Measurements on MnS (F-43m) find a volume of 21.95 Å³/atom (diffraction). PBEsol predicts that MnS (space group Cmc21) has a volume of 19.3 Å³/atom.
PBEsol gives ordered Mg0.25Zn0.75O (space group Imm2, #44) a lattice constant a of 3.444 Å, a lattice constant b of 8.803 Å, a lattice constant c of 5.954 Å, a density of 5.233 g/cm³ and a mean distance to the nearest neighbour of 1.980 Å.
LDA predicts that Y2Se3 (yttrium selenide) (space group R-3m, #166) (constrained to the Bi2Se3 lattice) (remark: without LO-TO splitting) has a top optical phonon of 218 cm-1.
In experiments on CdSe (P63mc), the formation enthalpy is -32.6 kcal/mol (300 K). SCAN gives wurtzite CdSe (remark: doubtful: it includes the strain energy of another functional's geometry) an energy of formation of -0.70 eV/atom.
TPSS gives Fe3Ni5 (space group Pmm2) a net moment of 1.39 μB/atom.
SevenNet-l3i5 (machine-learned potential) gives Sr2BiNbO6 (strontium bismuth niobium oxide) (space group P4/mmm, #123) a volume of 15.6 Å³/atom.
PBE predicts that NaLiFe2O4 (space group P2/m) has a net moment of 0.75 μB/atom.
GLLB-SC gives cubic perovskite CsCdF3 (under +1.2% shear between [001] and [110]) a calculated smallest direct gap of 7.198 eV.